Calculated properties

DSH gives Cu at the B position in zinc blende BP (6.25% Cu substitution) a theoretical max. energy gap near E_F of 1.054 eV and a theoretical HOMO-LUMO gap of 0.000 eV. Experiment gives undoped BP (adamantine, F-43m) a band gap of 2.0 eV (300 K).

HISS predicts that monoclinic BiSAt [P21/m] has a theoretical max. energy gap near E_F of 2.100 eV and a theoretical HOMO-LUMO gap of 2.100 eV.

evGW0@PBEsol gives a neutral As antisite on the Sb site in rhombohedral InAl3As3Sb [R3m] (cell size N_atoms = 32) a theoretical max. energy gap near E_F of 1.239 eV and a theoretical HOMO-LUMO gap of 1.239 eV.

HSE06 predicts that a neutral Cu vacancy in tetragonal RbCuC2 [P42/mmc] (cell size N_atoms = 32) has a theoretical max. energy gap near E_F of 2.429 eV, a theoretical HOMO-LUMO gap of 0.587 eV, a total spin magnetic moment of the cell of 1 μ_B and a largest atomic spin magnetic moment of 0.291 μ_B.

HISS gives monoclinic ordered Hg0.375Zn0.625Te [Cm] a theoretical max. energy gap near E_F of 1.439 eV and a theoretical HOMO-LUMO gap of 1.439 eV.

r2SCAN0 gives Ge at the Zn position in ilmenite ZnSnO3 (substituted fraction x = 1/8) (remark: doubtful) a theoretical max. energy gap near E_F of 2.795 eV. When undoped ZnSnO3 (R-3) is measured, the optical gap is 3.7 eV (at an unstated temperature, by optical absorption).

r2SCAN gives Bi at the Hf position in cubic Gd2Hf2O7 [Fd-3m] (substituted fraction x = 1/8) a theoretical max. energy gap near E_F of 2.101 eV and a theoretical HOMO-LUMO gap of 0.438 eV.

r2SCAN predicts that Si substituting for Ge in ZnGeO3 [Pnma] (1 in 8) has a theoretical max. energy gap near E_F of 2.922 eV and a theoretical HOMO-LUMO gap of 2.922 eV.

HSEsol gives a neutral La vacancy in rhombohedral Ba2La2ZnW2O12 [R-3] (cell size N_atoms = 38) a theoretical max. energy gap near E_F of 2.176 eV, a theoretical HOMO-LUMO gap of 1.141 eV, a total spin magnetic moment of the cell of 3 μ_B and a largest atomic spin magnetic moment of 0.812 μ_B. Experiment gives undoped Ba2La2ZnW2O12 (R-3) a band gap of 3.75 eV (powder, diffuse reflectance).

GLLB-SC predicts that alpha-OsP4 [P21/c] has a theoretical max. energy gap near E_F of 1.269 eV and a theoretical HOMO-LUMO gap of 1.269 eV. When it is measured, the band gap is 0.4 eV (r, CdP4 type, powder, 300 to 500 K, thermal gap, twice the resistivity activation energy, resistivity vs temperature).

RS-DDH gives cubic RhF3 [Fd-3m] a theoretical max. energy gap near E_F of 4.112 eV and a theoretical HOMO-LUMO gap of 4.112 eV.

PBE0 predicts that pyrite-type MgO2 has a theoretical max. energy gap near E_F of 7.061 eV and a theoretical HOMO-LUMO gap of 7.061 eV. When MgO2 (Pa-3) is measured, the optical gap is 4.41 eV (nanostructure, UV-Vis absorption).